DFT results

* GaAl4P5 (R3m): GGA-PBE (remark: without LO-TO splitting) highest zone-center phonon frequency 463 cm-1
* Cu3Ti-type Cu3Sn(100) slab, 6.4 Å film: GGA-PBEsol work function 4.70 eV
* InB2N3, neutral N vacancy (V_N) in a sheet, 24-atom cell: DFT-LDA net spin moment of the cell 1 μB, largest spin moment on one atom 0.194 μB
* Ru2CoPtAl4 (P4/mmm): GGA-PBEsol elastic constant C33 360.2 GPa, elastic constant C44 117.3 GPa, Poisson's ratio (Hill average) 0.275, longitudinal speed of sound in a polycrystal 6.277 km/s, transverse speed of sound in a polycrystal 3.495 km/s, elastic Debye temperature 493.2 K
* CaPbTi2O5S (Amm2): GGA-PBE mean distance from Ca to its 4 nearest neighbours 2.528 Å
* TaNbO5 (Pmc21), neutral O vacancy (V_O) (next to 1 Nb and 1 Ta), 28-atom cell, from the pure elements: GGA-PBE formation energy 5.59 eV
* PtPdSi2 (Pmn21), (100) surface, 3.5 Å film: GGA-PBEsol density of states within about 0.2 eV of the Fermi level 0.639 states/eV per atom
* ordered Sc0.5In0.5N (P4/mmm): GGA-PBEsol volume 11.9 Å³/atom
* Ti3GeO8 (P3m1): PET-MAD-S 1.6 (machine-learned potential) volume 23.3 Å³/atom
* rutile-type silica(100) slab, 4.2 Å film: HSEsol theoretical smallest direct gap 6.607 eV; vs measured: bulk SiO2 (P42/mnm): optical gap = 8.75 eV (single crystal, 290 K, optical absorption threshold)
* Mo2Co(101) slab (I4/mcm), 9.2 Å film: GGA-PBEsol density of states within about 0.2 eV of the Fermi level 1.242 states/eV per atom
* zinc-blende CdTe (F-43m), (110) surface, 18.4 Å film: r2SCAN meta-GGA electron affinity 3.86 eV; vs measured: CdTe (cubic, F-43m): electron affinity = 4.28 eV